DFT results

r²SCAN predicts that the tetragonal Ag4 Pd5 (4 1 1) surface (I4/mmm) has a work function of 4.75 eV.
rev-vdW-DF2 gives rhombohedral Dy1 Na1 S2 (R-3m) a volumetric mass density of 4.64 g/cm³ and a decomposition energy ΔE<sub>d</sub> (compound minus competing phases) of -118 meV per atom.
r2SCAN0 predicts that rhombohedral Al1 B2 Bi1 O6 (R-3) has a calculated bandgap energy of 6.72 eV.
r²SCAN gives the (100) surface of Nb6AlSn (Pm-3) a surface energy γ of 2.10 J m-2.
PBEsol predicts that TiV2 (I4/mmm) has a mean atomic volume of 14.2 Å³/atom.
AMSET without the carriers' screening of phonons (r2SCAN's bands fitted to HSE06's, with spin-orbit coupling) predicts that orthorhombic Al1 O6 Y3 (Cmc2<sub>1</sub>) has a relative contribution of polar optical phonons to electron scattering in the pure crystal at 900 K of 99 %, an AMSET n-type PF_best/PF_worst at 900 K and the optimal doping for the best axis of 5.6, an n-type PF_max at 900 K (AMSET, best axis) of 2.5 μW/(cm K²), an electrical conductivity at an electron concentration of 10¹⁹ cm⁻³ and 900 K (AMSET) of 3 S/cm and an electron mobility at n = 10¹⁹ cm⁻³ and 900 K (AMSET) of 2 cm²/Vs.
Meep, on r2SCAN predicts that orthorhombic K3 O4 Pd2 (Cmcm) has a polarization extinction ratio (PER) of the wire grid at 365 nm of 2.9 dB and a wire grid polarizer transmission (365 nm) of 87 %.
r²SCAN predicts that the tetragonal Cu5 Ga1 Pd2 (1 1 3) surface (P4/mmm) has a work function of 4.63 eV.
strained cells' levels (r2SCAN, without spin-orbit coupling) gives monoclinic Hg1 Te3 Zn2 (Cc) a valence-band deformation potential of 2.5 eV.
In experiments on SiO2 (amorphous), the linear thermal expansion coefficient is 0.55 10⁻⁶/K (bulk). PBEsol gives coesite (SiO<sub>2</sub>) (C2/c) a full-QHA α<sub>V</sub>/3 at 300 K (PBEsol) of 0.8 ×10⁻⁶ K⁻¹ and a fraction of the positive expansion contribution compensated by NTE modes (mode Grüneisen parameter γ<sub>i</sub> < 0) at 300 K, calculated with PBEsol of 66 %.
r2SCAN+rVV10 gives orthorhombic Cs1 F6 Ga1 Mg1 (Imma) a shear modulus of 39 GPa and a Young's modulus of 98 GPa.
r²SCAN predicts that tetragonal P1 Pd5 Sb1 (P4/mmm) has a width of the photon-energy range with indefinite permittivity of 0.00 eV, a C* (CIE L*C*h) of 3, a CIELAB lightness of 78, a CIE a* of -1, a b* of 2 and a plasma energy (minimum over polarisation directions) of 4.62 eV.
HSE06 predicts that hexagonal Al3 C3 Sc1 (P6<sub>3</sub>/mmc) has an ion-clamped dielectric constant of 9.04, a wavenumber of the lowest optical phonon at the Γ point of 67 cm^-1 and a highest zone-centre vibrational frequency including the LO shift of 871 cm^-1.
r²SCAN gives the orthorhombic Lu2 O6 U1 (0 1 3) surface (Immm) a surface energy γ of 1.01 J m-2.
r²SCAN gives rhombohedral Ga2 N2 Sr1 (R-3m) a mean atomic volume of 14.4 Å³/atom.
HSE06 predicts that MgCdGe2P4 (I-4) has a lattice thermal conductivity along the most conductive direction at 300 K from the Boltzmann transport equation with HSE06 of 14.79 W/m-K.
As measured, Cd1 Se1 (α, P63mc) has a formation enthalpy of -147.7 kJ/mol (298.15 K, second-law evaluation, Knudsen effusion vapour pressure). HSE06 predicts that hexagonal Cd1 Se1 (P6<sub>3</sub>mc) has a ΔH<sub>f</sub> of -0.76 eV atom⁻¹.
full matrix elements in PBEsol, on HSE06's bands predicts that tetragonal Ba1 Ho2 O5 Pd1 (P4/mbm) has a μ<sub>e</sub> from full e–ph matrix elements of 1.5 cm²/Vs.
r2SCAN+rVV10 gives orthorhombic Ag2 As1 Rb1 S4 (I222) a K<sub>0</sub> of 29 GPa.
r2SCAN with the gap of HSE06, with independent particles gives tetragonal Ir1 O6 Sc2 (P4<sub>2</sub>/mnm) an extinction coefficient κ of the film at a wavelength of 365 nm of 1.30 and a real part of the film's complex refractive index at 365 nm of 2.68.
Boltzmann equation in PET-MAD, on a structure that the potential relaxed and DFT didn't predicts that alpha-Li<sub>2</sub>O (temperature: 300) has a direction-averaged lattice thermal conductivity at 300 K from the phonon BTE with a machine-learning interatomic potential of 26.72 W/m-K, a κ<sub>L</sub> along the highest-κ<sub>L</sub> direction (BTE, MLIP, 300 K) of 26.72 W/m-K, a lowest principal lattice thermal conductivity (LTC) at 300 K from a phonon BTE calculation with a machine learning potential (MLP) of 26.72 W/m-K, a ratio of largest to smallest principal lattice thermal conductivity at 300 K from the phonon Boltzmann equation with a machine-learnt potential of 1.00, a MLIP-BTE average κ<sub>lat</sub> at 300 K with no isotope scattering of 28.02 W/m-K and an average phonon broadening relative to mode frequency at 300 K from the BTE with a machine-learning force field of 1.63 %.
r²SCAN predicts that cubic Mo1 Nb1 (Pm-3m) has a K<sub>0</sub> of 227 GPa.
r²SCAN gives Mn5PdS8 (F-43m) a magnetic moment per atom of 0.64 μ_B/atom.
Meep, on r2SCAN predicts that La3Rh2Ge3 (Cmcm) has a polarization extinction ratio (PER) of the wire grid at 365 nm of 25.5 dB and a wire grid polarizer transmission (365 nm) of 65 %.
r2SCAN+rVV10 gives hexagonal B1 Ho1 Ni2 (P6<sub>4</sub>22) (remark: 4f moments left out) a magnetic moment per atom of 0.00 μ_B/atom.
r²SCAN predicts that YScS2 (R-3m) has a mean atomic volume of 19.4 Å³/atom.
r²SCAN predicts that the hexagonal C1 Sb3 Th5 (11-20) surface (P6<sub>3</sub>/mcm) has a surface energy γ of 1.06 J m-2.
r²SCAN gives the (011) surface of NiPdSi2 (Pmc21) (no spin) a surface energy γ of 1.63 J m-2.
r2SCAN+U predicts that PdSeO4 (C2/c) has a lattice thermal conductivity along the a axis at 300 K from the Boltzmann transport equation with r2SCAN+U of 6.75 W/m-K, a κ<sub>lat</sub>,b (300 K, BTE, r²SCAN+U) of 1.96 W/m-K, a c-axis lattice thermal conductivity at 300 K from the Boltzmann transport equation with r2SCAN+U of 6.66 W/m-K, a r2SCAN+U Boltzmann-transport lattice thermal conductivity κ<sub>l</sub> along the highest-κ direction at 300 K of 7.80 W/m-K, a thermal-conductivity-weighted median phonon mean free path Λ<sub>50</sub> at 300 K (Boltzmann transport, r2SCAN with Hubbard U) of 22.9 nm and an orientation-averaged κ<sub>ph</sub> at 300 K with all elements monoisotopic (Boltzmann transport, r2SCAN with a Hubbard U correction) of 5.06 W/m-K.
r2SCAN+U gives Gd3FeO6 (Cmc21) a ΔH<sub>f</sub> of -3.30 eV atom⁻¹.
In the lab, Lu2Ge2O7 (P41212) shows a volume of 12.57 Å³/atom (diffraction). HSE06 predicts that Lu2Ge2O7 (C2/m) has a mean atomic volume of 13.7 Å³/atom.
r²SCAN gives tetragonal Cu4 Fe1 Pd15 (P4/mmm) a mean atomic volume of 14.2 Å³/atom.